formula & space group & case & theory & remark & result & observed \\
\hline
NbMo3S7Se & Pm & +1.5% biaxial strain in the (001) plane & rev-vdW-DF2 & - & density of states within about 0.4 eV of the Fermi level 0.302 states/eV per atom; energy relative to the unstrained cell 5.849 meV/atom; mean in-plane stress, positive in tension 3.607 GPa & - \\
ordered Ge$_{0.75}$Sn$_{0.25}$O$_2$ & C2/m & - & SCAN & - & calculated smallest direct gap 1.884 eV & - \\
ordered AlP$_{0.5}$As$_{0.5}$ & R3m & ε$_{biax}$ = +2.25% in the (11$\bar{2}$0) plane & GW (G0W0@PBE) & - & calculated smallest direct gap 2.753 eV & - \\
InGa6AlN8 & Cm & -1.5% uniaxial strain along [100] & HSE06@PBE & - & calculated smallest direct gap 2.851 eV & - \\
Ni$_5$PdFeRe & P4/mmm & - & r²SCAN+rVV10 & - & net moment 0.8 μB/atom & - \\
CuNa$_2$F$_4$ & P2$_1$/c & - & PBE & - & lattice constant a 3.371 Å; lattice constant b 9.426 Å; lattice constant c 5.719 Å; density 3.397 g/cm³; mean distance to the nearest neighbour 2.049 Å; β of the conventional cell 93.70 ° & a = 3.267 Å (single crystal, single-crystal X-ray diffraction, on the paper's own axes) \\
Tl$_2$RhEuSi$_2$ & Imma & - & PBE+U & - & lattice constant a 8.231 Å; lattice constant b 8.837 Å; lattice constant c 8.089 Å & - \\
GeO$_2$ & P$\bar{3}$m1 & - & PBE+D3 & doubtful: it includes the strain energy of another functional's geometry & energy of formation -1.6 eV/atom & GeO2 (amorphous): formation enthalpy -539.39 kJ/mol (298 K) \\